DFT results

Ruddlesden-Popper Ba2ZrO4 (I4/mmm) | AFQMC on the volume (with the RPA's size correction) | bulk modulus by AFQMC: 111.9 GPa | volume by AFQMC: 16.84 Å³ per atom | correction by AFQMC to the volume: -0.6 %; vs lab value: volume = 17.16 Å³/atom (diffraction)
N4 Ti3 W1 (Pm-3m, cubic) | r2SCAN | magnetic moment: 0.00 μB per atom
Sb1 Sc1 Te1 (Pnma, orthorhombic) | HSE06 | calculated least direct gap: 0.75 eV | calculated band gap with spin-orbit coupling: 0.20 eV
O15 Pt2 V8 (C2/c, monoclinic), (10-2) surface plane | r2SCAN | work function: 4.21 eV